Calculated properties

With drift-diffusion with the PBEsol/HSE06 barrier, we obtain for the HfN/2.4 nm HfO2/0.5 nm SiO2 gate stack whose O layer contains 2 C and 1 N a threshold gate voltage of 0.177 V. Calculations on Ce:{Ca10Y2}[Ga6Mg2](Si12)O48 with ΔSCF with PBEsol yield an emission transition energy of 2.389 eV. Calculations on RbMgInF6 (F-43m) with HSE yield a theoretical band gap of 7.62 eV. Calculations on CeS(100) (Fm-3m) with r²SCAN yield a work function Φ of 2.20 eV. As measured, CeS (phase not stated) has a work function of 3.95 eV (1700 K, thermionic emission). With r²SCAN, we obtain for hexagonal Ta2N(2-1-12) (P-31m) a work function Φ of 3.74 eV. Calculations on Pd2CuSb (Fm-3m) with GGA-PBE yield a ΔHf of -0.29 eV per atom. Calculations on NpOS (P4/nmm) with r²SCAN yield an average volume per atom of 16.4 A^3/atom. As measured, it has a volume of 16.23 Å³/atom (diffraction). Calculations on Au2InGa2Sn(001) (Fmm2) with r2SCAN+rVV10 yield a surface formation energy of 0.67 J m⁻². With PBE electron-phonon scattering with PBE bands corrected to HSE06, in an energy-diffusion equation, we obtain for a 20-micron film of 2H Al3GaN4 doped to a level of 4 x 10^15 per cm³ an electron vd at breakdown of 0.817 10⁷ cm/s. Calculations on Sc3Zr (I4/mmm) with GGA-PBE yield a theoretical band gap of 0.00 eV. Calculations on Pb2MgWO6 (Pnma) with r²SCAN yield an average volume per atom of 13.1 A^3/atom. In the lab, Pb2MgWO6 (Pnma) shows a volume of 12.88 Å³/atom (diffraction). Calculations on the Cl–Si(O)(O)–Si–OH dimer with Quantum ESPRESSO (PBE, equivalent core) yield a Si 2p core-level shift of the right atom of 1.09 eV. With VASP (PBE, one k-point), we obtain for Se–Ga in 4 µm of silicon, doped to 1e15 cm⁻³ a first level above the valence band edge of 0.707 eV, a depth of the last level below the conduction band edge of 0.448 eV and a decimal logarithm of the dark-current density Jd of -16.9 A/cm². Calculations on YNbO4 (I41/amd) with r²SCAN yield a magnetic moment of 0.00 μB/atom. With r²SCAN, we obtain for B4AsP3 (P-43m) a modulus of rigidity (G) of 163 GPa and a Young modulus of 367 GPa. With GGA-PBE, we obtain for CsCaAl4Ge4 (P4/mmm) a calculated density of 3.90 g/cc, a formation energy with respect to competing phases of 11 meV atom⁻¹, a crystal binding energy relative to isolated atoms of 3.37 eV per atom and a total density of states (TDOS) at EF of 0.23 per eV per atom. With r²SCAN, we obtain for BaMg2Pt2(112) (I4/mmm) a surface formation energy of 0.83 J m⁻². Calculations on CsAu(IO3)4 (C2) with r²SCAN yield a STH level depth of 2.13 eV and a STH binding energy of 0.77 eV. With HSE, we obtain for RhTaO4 (I41md) a theoretical band gap of 2.75 eV. Calculations on K2SbF5 (Cmcm) with r²SCAN yield an average volume per atom of 16.9 A^3/atom. As measured, it has a volume of 17.45 Å³/atom (diffraction). Calculations on LaMg2Pd (Cmcm) with r2SCAN+rVV10 yield a magnetic moment of 0.00 μB/atom. With r2SCAN+rVV10, we obtain for Sc2GaAlO6 (P-6m2) a magnetic moment of 0.00 μB/atom. Calculations on MAX-phase Mo2GaC with r²SCAN yield a magnetic moment of 0.00 μB/atom. Calculations on PaB2 (P6/mmm) with GGA-PBE yield a ΔHf of -0.67 eV per atom.